Calculations on theta-TaN (P-6m2) (-2.4% biaxial strain in the (0001) plane) with PBE yield a calculated energy band gap of 0.0 eV. As measured, unstrained TaN (ε, hexagonal B35) has a band gap of 0 eV (a metal, no gap).
With PBEsol, we obtain for ordered Mg0.25Zn0.75O (P3m1) an effective mass of electrons of 0.20 m₀.
Calculations on Si3Sn (P-4m2) (+0.8% biaxial strain in the (001) plane) with GW (G0W0 from PBE) yield a calculated energy band gap of 0.7 eV.
With MACE-MPA-0 (machine-learned potential), we obtain for C1 N1 Ti2 (P4/mmm) (biaxial ε∥ = +3%, (001) plane) an atomic volume of 10 Å³ per atom.
With PBE+U, we obtain for ordered Ba0.5Sr0.5TiO3 (Amm2) a calculated energy band gap of 2.5 eV. Experimentally, Ba0.5Sr0.5TiO3 (alloy, Pm-3m) has an optical gap of 3.96 eV (film).
With PET-MAD-S 1.6 (machine-learned potential), we obtain for the titanium tantalum tungsten carbide Ti4TaW3C4 (Cm) (biaxial ε∥ = +2%, (001) plane) an atomic volume of 13 Å³ per atom.
With PBE, we obtain for Ru4Co (P-3m1) a calculated energy band gap of 0.0 eV.
With PBEsol, we obtain for a 2D sheet of Mo1 S1 Se1 (in-plane uniaxial ε = +1.5%, ⊥ shortest lattice translation) (remark: doubtful) an electron affinity (EA) of 4.5 eV.
Calculations on 2H-AgInO2 (biaxial ε∥ = -3%, (0001) plane) with PBE yield a lowest Γ-point phonon frequency excluding acoustic modes (imaginary reported as negative) of 26.73 1/cm.
With rSCAN, we obtain for the lithium gallium germanide LiGaGe (P63mc) (biaxial ε∥ = -1%, (0001) plane) an atomic volume of 17 Å³ per atom. Experiment gives unstrained LiGaGe (P63mc) a volume of 17.07 Å³/atom (diffraction).
With PBEsol, we obtain for the indium titanium fluoride InTiF4 (P-43m) a unit-cell parameter a of 5.090 Å, a ρ_calc of 3.005 g/cm³ and a mean distance to the closest neighbouring atom of 1.972 Å.
Calculations on the scandium bismuth iron oxide ScBi2FeO6 (R3) (biaxial ε∥ = +2%, (0001) plane) with HSE06 yield a net magnetization of 0.5 μB/atom.
Calculations on ordered Cd0.25Mg0.75S0.625Se0.375 (P3m1) (biaxial ε∥ = +3%, (0001) plane) with mBJ yield a calculated energy band gap of 2.7 eV.
Calculations on O3 Te3 W2 (Cmmm) with PBE yield a near-Fermi-level density of states (DOS, window half-width ≈ 0.2 eV) of 0.438 states/eV per atom.
Calculations on the barium tin titanium oxide BaSnTi2O6 (P4/mmm) with r2SCAN yield a calculated energy band gap of 1.7 eV.
With PBE+D3(BJ), we obtain for S (Pbam) (uniaxial [001] strain of +2%, laterally clamped) a near-Fermi-level density of states (DOS, window half-width ≈ 0.2 eV) of 0.514 states/eV per atom, a mean Fermi speed of 6.991 10⁵ m/s and a tension-positive uniaxial stress of 4.529 GPa.
With PET-OMat-S (machine-learned potential), we obtain for the barium hafnium titanium oxide Ba3HfTi2O9 (Pmm2) (biaxial ε∥ = +1.2%, (100) plane) an atomic volume of 14 Å³ per atom.
With PBEsol, we obtain for the bismuth aluminum oxide Bi3AlO6 (R3) an atomic volume of 14 Å³ per atom.
With PBEsol, we obtain for C1 O4 Si1 (C2221) an atomic volume of 10 Å³ per atom.
With revTPSS, we obtain for the cobalt iron oxide CoFe2O4 (Fd-3m) (at 5 GPa) a near-Fermi-level density of states (DOS, window half-width ≈ 0.4 eV) of 0.569 states/eV per atom, a spin polarization near the Fermi level of -96.85 % and a maximum spin magnetic moment on a single atom of 2.357 Bohr magnetons.
With r2SCAN, we obtain for rosiaite (PbSb2O6) (biaxial ε∥ = +0.8%, (10-10) plane) a cell length c of 5.452 Å, a ρ_calc of 6.785 g/cm³, a mean distance to the closest neighbouring atom of 2.062 Å, a distance from lead to the closest atom in its first coordination shell of 2.583 Å, a maximum first-shell Pb–neighbour separation r_max of 2.600 Å and an εzz (z normal to the (10-10) plane) of -0.582 %. Experiment gives unstrained PbSb2O6 (hexagonal, P-31m) a = 5.298, c = 5.375 Å (X-ray diffraction).
With AM05, we obtain for intermetallic MgYAuPb (F-43m) (biaxial ε∥ = +1%, (001) plane) a calculated energy band gap of 0.0 eV.
With MS2, we obtain for NbSiC2 (P3m1) (+2.4% uniaxial strain along [0001]) a near-Fermi-level density of states (DOS, window half-width ≈ 0.4 eV) of 0.215 states/eV per atom.
With SCAN, we obtain for FeCoPtNi (Pmmm) (+4.5% shear strain between [010] and [100]) a near-Fermi-level density of states (DOS, window half-width ≈ 0.2 eV) of 0.432 states/eV per atom, a mean Fermi speed of 4.951 10⁵ m/s, a spin polarization near the Fermi level of -29.06 % and a maximum spin magnetic moment on a single atom of 3.157 Bohr magnetons.
With HSE06@PBE, we obtain for cubic ZrO2 (Fm-3m) a calculated direct gap Eg,dir of 5.700 eV. As measured, ZrO2 (monoclinic, P21/c) has a smallest direct gap of 5.3 eV (electron energy loss spectroscopy).
Calculations on NaLi2F3 (P-3m1) with LAK yield a calculated energy band gap of 8.3 eV.
With PBE, we obtain for Ba2 O1 Te1 (R-3m) (biaxial ε∥ = +0.75%, (11-20) plane) an E_strain of 0.332 meV/atom and an avg. in-plane stress (+ = tension) of 0.230 GPa.
Calculations on SiSn (P-3m1) with PBEsol yield a mean Fermi speed of 4.810 10⁵ m/s, a G_VRH of 19.24 GPa, a VRH-averaged elastic modulus E of 51.76 GPa, a c11 of 71.55 GPa, a c12 of 46.09 GPa and a c13 of 38.57 GPa.
With PBE, we obtain for the potassium strontium cobalt arsenide KSr4Co10As10 (I4/m) an enthalpy of formation of -0.6 eV per atom.
Calculations on Ni3TeO6 (R3) with MACE-MPA-0 (machine-learned potential) yield an atomic volume of 11 Å³ per atom. In the lab, it shows a volume of 10.37 Å³/atom (292 K, diffraction).
With rev-vdW-DF2, we obtain for intermetallic PtCuAl4 (P4/mmm) a near-Fermi-level density of states (DOS, window half-width ≈ 0.2 eV) of 0.355 states/eV per atom.
With r²SCAN+rVV10, we obtain for Ge2InGaTe5 (P3m1) (remark: doubtful: it includes the strain energy of another functional's geometry) an enthalpy of formation of -0.2 eV per atom.